Computed values

At the r2SCAN+D3(BJ) level, GaCu2InO4 in P-3m1, trigonal shows an electron effective mass m* of 0.49 m_0.
At the SevenNet-l3i5 (machine-learned potential) level, AuBe5-type ZrNi5 (ε_biax = +1.2% in the (111) plane) shows an energy relative to the unstrained structure of 3.306 meV atom⁻¹ and an avg. in-plane stress (+ = tension) of 3.459 GPa.
According to DFT (r2SCAN), V2WMoSi8 in Cmm2 has a crystal density of 6.444 g/cm³, an average nearest-neighbor distance of 2.555 Å, a lattice parameter a of 4.486 Å, a b-axis length of 7.780 Å, a unit-cell parameter c of 8.953 Å and a mean distance between the vanadium site and the 10 closest atoms of 2.575 Å.
According to PBE+D3, CuAlOSe in R3m, rhombohedral has a calculated bandgap of 0.0 eV.
According to PBEsol+D3(BJ), InGa2Al3N6 in Cm, monoclinic has a calculated minimum direct energy gap of 1.908 eV.
According to DFT (PBEsol), In2AlP2As in I-4m2, tetragonal has a c13 of 53.95 GPa, a c33 of 95.52 GPa and a c44 of 43.43 GPa.
At the DFT (PBE) level, Co5Cu3 in P-6m2, hexagonal (ε_biax = -2.4% in the (0001) plane) shows a net magnetization of 1.0 μB per atom.
At the DFT (PBEsol) level, Na2NiO2 in Immm, orthorhombic (uniaxial strain ∥ [100]: +1%) shows an energy relative to the unstrained structure of 0.860 meV atom⁻¹ and a uniaxial normal stress (compression negative) of 2.262 GPa.
At the DFT-LDA level, a nanosheet of ZrNCl (zirconium chloronitride) (uniaxially strained in-plane by -0.75%, normal to a shortest lattice vector) shows a valence band maximum below the vacuum level of 6.9 eV.
At the MACE-MPA-0 (machine-learned potential) level, ScGe2TaO6 in Amm2, orthorhombic shows a formation energy of -2.4 eV/atom.
According to GLLB-SC, GeCN2O in P21, monoclinic (under +2.25% shear between [100] and [010]) has a calculated bandgap of 5.8 eV.
According to AM05, CrVTe4 in Imma (at 2 GPa) has a density of electronic states g(E) within roughly 0.4 eV on either side of the Fermi level of 0.714 states/eV per atom, a spin polarization near E_F of 54.56 % and a maximum spin magnetic moment on a single atom of 3.006 μ_B.
According to rVV10, NbMoSe4 in Pmma, orthorhombic (external pressure of 2 GPa) (remark: doubtful) has a density of electronic states g(E) within roughly 0.4 eV on either side of the Fermi level of 0.516 states/eV per atom.
At the DFT (PBE) level, InGa3AlP5 in Imm2 shows a crystal density of 3.828 g/cm³, an average nearest-neighbor distance of 2.408 Å, a lattice parameter a of 3.953 Å, a b-axis length of 3.956 Å, a unit-cell parameter c of 28.07 Å and a mean distance between the phosphorus site and the 4 closest atoms of 2.426 Å.
At the EAM (force field) level, WMo in Cmmm, orthorhombic (ε_biax = +3% in the (010) plane) shows a lowest zone-center optical phonon frequency (negative if imaginary) of 133.1 cm^-1.
According to GFN1-xTB (tight binding), Co3NiSi8 in Cmmm, orthorhombic (uniaxial strain ∥ [100]: +1%) has a cell volume per atom of 14 Å3/atom.
At the DFT-LDA level, SnGe in I-4m2, tetragonal (ε_biax = +1% in the (110) plane) shows a density of electronic states g(E) within roughly 0.2 eV on either side of the Fermi level of 0.417 states/eV per atom, a mean carrier speed at the Fermi energy of 12.76 10⁵ m/s, an energy relative to the unstrained structure of 1.959 meV atom⁻¹ and an avg. in-plane stress (+ = tension) of 1.280 GPa.
According to PBE+U, Cu2NiCrF7 in Imma, orthorhombic has a formation energy of -2.1 eV/atom.
According to DFT (PBE), LaVO3 (lanthanum vanadium trioxide) in Pnma, orthorhombic (ε_biax = -1% in the (001) plane) has a cell volume per atom of 12 Å3/atom. When unstrained LaVO3 (Pnma) is measured, the volume is 12.08 Å³/atom (diffraction).
According to MACE-MPA-0 (machine-learned potential), Cu4In3GaO8 in P-3m1, trigonal (ε_biax = +0.75% in the (0001) plane) has a cell volume per atom of 14 Å3/atom.
At the DFT-LDA level, Ba2AgAuBi2 in P-6m2, hexagonal shows a c44 of 25.18 GPa, a Poisson's ratio (Hill) of 0.266, a polycrystalline longitudinal elastic wave velocity v_l of 3.025 km/s, a v_t (polycrystal) of 1.707 km/s and an elastic Debye temperature θ_D of 180.6 K.
At the DFT (PBEsol) level, LuSi2TaO8 in I-4m2, tetragonal (with the lattice vectors of LaSi2TaO8) shows a calculated bandgap of 3.2 eV.
According to DFT (r2SCAN), GePbCSn in P-4m2, tetragonal has a density of electronic states g(E) within roughly 0.2 eV on either side of the Fermi level of 0.214 states/eV per atom.
According to DFT (PBEsol), a nanosheet of MoW3S8 has a valence band maximum below the vacuum level of 5.8 eV.
At the DFT (PBEsol) level, In2PAs in R3m, rhombohedral shows a formation energy of -0.2 eV/atom.
According to DFT (PBE), alpha-quartz silicon dioxide (under uniaxial strain of -3.6% in the [0001] direction, other dimensions fixed) has an energy relative to the unstrained structure of 5.609 meV atom⁻¹ and a uniaxial normal stress (compression negative) of -3.381 GPa.
At the BLYP level, MnCoNi2 in Pmmm (+1.5% uniaxial strain along [010]) shows a calculated bandgap of 0.0 eV.
At the HSE06@PBE level, CdHgS2 in P3m1, trigonal (ε_biax = -2.4% in the (10-10) plane) shows a calculated bandgap of 1.1 eV.
According to DFT (r2SCAN), antifluorite Li2Te in Fm-3m (at 4 GPa) (remark: without LO-TO splitting) has a highest phonon wavenumber at q = 0 (without LO–TO splitting) of 348 cm^-1.
At the MACE-MPA-0+D3(BJ) (machine-learned potential) level, In2Al2PAs3 in Pmm2, orthorhombic shows a cell volume per atom of 25 Å3/atom.
At the LAK level, CoGe (cobalt monogermanide) in P63/mmc, hexagonal (remark: doubtful: it includes the strain energy of another functional's geometry) shows an energy relative to the P213 phase of 440.9 meV atom⁻¹.
According to DFT (PBE), Sb4NI in P3m1, trigonal has a density of electronic states g(E) within roughly 0.4 eV on either side of the Fermi level of 0.392 states/eV per atom.